{"formula": "RbPr2Te3", "sg": "P-3m1", "xc": "r2SCAN+rVV10", "remark": "4f levels left out", "computed energy band gap [eV]": 0.0}
{"formula": "Nd2SiI2", "sg": "R-3m", "xc": "HSE06+D3", "remark": "4f levels left out", "computed energy band gap [eV]": 0.2}
{"formula": "tetragonal PbTe₂", "sg": "I4/mcm, #140", "xc": "HSE06 with spin-orbit coupling", "computed energy band gap [eV]": 0.0}
{"formula": "tetragonal MgN₂Ti", "sg": "I4̄2d, #122", "xc": "r²SCAN", "computed energy band gap [eV]": 2.6}
{"formula": "monoclinic Cd₂InLiS₄", "sg": "Cm, #8", "xc": "r2SCAN+rVV10", "computed energy band gap [eV]": 1.7}
{"formula": "tetragonal NdZn₁₁", "sg": "I4₁/amd, #141", "xc": "r²SCAN", "remark": "4f levels left out", "computed energy band gap [eV]": 0.0}
{"formula": "cubic AsK₃S₄", "sg": "I4̄3m, #217", "case": "without spin polarization", "xc": "HSEsol", "computed energy band gap [eV]": 3.2}
{"formula": "monoclinic CdMg₂Se₃", "sg": "Cc, #9", "xc": "HSE", "computed energy band gap [eV]": 2.9}
{"formula": "stibnite (S₃Sb₂)", "experiment": "band gap 1.7 eV (0 K)", "xc": "DD-RSH-CAM with spin-orbit coupling", "computed energy band gap [eV]": 1.7}
{"formula": "monoclinic Al₄O₈Zr", "sg": "C2/m, #12", "xc": "HSE", "computed energy band gap [eV]": 5.0}
{"formula": "monoclinic NaSi", "sg": "C2/c, #15", "xc": "DD-RSH-CAM", "computed energy band gap [eV]": 1.8}
{"formula": "tetragonal Ag₃AuLa₂₀S₃₂", "sg": "I4̄, #82", "xc": "r2SCANh", "computed energy band gap [eV]": 2.1}
{"formula": "defect chalcopyrite Ga₂MnS₄", "experiment": "band gap 3.47 eV (single crystal, in the basal plane, spectroscopic ellipsometry)", "xc": "r²SCAN", "computed energy band gap [eV]": 2.5}
{"formula": "Zn3MoN4", "sg": "Pmn21", "xc": "DD-RSH-CAM with spin-orbit coupling", "computed energy band gap [eV]": 3.8}
{"formula": "KNdO2", "sg": "R-3m", "xc": "HSE", "remark": "4f levels left out", "computed energy band gap [eV]": 5.2}
{"formula": "Li2TeCl6", "sg": "P-31m", "xc": "HSE", "computed energy band gap [eV]": 3.5}